Calculated properties

formula; symmetry; system; experimental value; theory; remark; result
W4GaGe; P4/mmm; -; -; rSCAN; doubtful: it includes the strain energy of another functional's geometry; ΔE_f 0.2 eV/atom
ordered Ge0.375Si0.625; P-4m2; +2.4% (110) biaxial strain; -; DFT-r2SCAN; -; computed bandgap 0.4 eV
Zr3V3N4; R32; -; -; PBEsol+DMFT; -; "highest long-lived on-site d-electron moment in the paramagnetic (PM) phase 0.191 Bohr magnetons; max. d-shell μ_inst 1.782 Bohr magnetons; ratio of the quasiparticle effective mass to the band mass 1.191"
LiAg3TiSe3S; R3m; -; -; DFT-r2SCAN; doubtful: the cell and its end members may not have kept one structure; enthalpy of mixing ΔH_mix from the P-43m end members LiAg3TiSe4 and LiAg3TiS4 -0.809 meV/atom
Sn4SiGe3; R3m; -; -; r²SCAN+rVV10; -; mean atomic volume 28 Å³ per atom
SrAg4Sb2; R-3m; [11-20] axis strained uniaxially by +2%; -; DFT-r2SCAN; -; "average DOS within approximately ±0.2 eV of the Fermi level 0.116 states/eV per atom; E(ε) − E(0) 1.133 meV/atom; uniaxial normal stress (compression negative) 0.972 GPa"
α-zinc diphosphide; P4_32_12; [001] axis strained uniaxially by -0.75%; -; DFT-PBEsol; -; "E(ε) − E(0) 0.350 meV/atom; uniaxial normal stress (compression negative) -0.769 GPa"
LaYRu4; F-43m; -; -; PBEsol+SOC; -; average DOS within approximately ±0.2 eV of the Fermi level 1.258 states/eV per atom
Li2B2ZrO6; R-3m; -; -; DFT-HSE06; -; "density ρ 3.019 g/cc; average nearest-neighbor distance 1.577 angstrom; lattice parameter a 5.100 angstrom; c-axis lattice parameter 16.32 angstrom; mean bond length between the Li site and its 9 nearest neighbours 2.617 angstrom"
magnesium metaniobate; C2/m; -; MgNb2O6 (Pbcn): formation enthalpy -2576 kJ/mol (powder, DSC heat of reaction of MgO with Nb2O5); WC; doubtful: it includes the strain energy of another functional's geometry; ΔE_f -2.8 eV/atom
CaSiO2S; P4mm; -; -; mTASK; doubtful; hole effective mass m_h* harmonically averaged over directions 1.125 m_e
AuMg4; I4/mmm; -; -; DFT-HSE06; -; average DOS within approximately ±0.2 eV of the Fermi level 0.305 states/eV per atom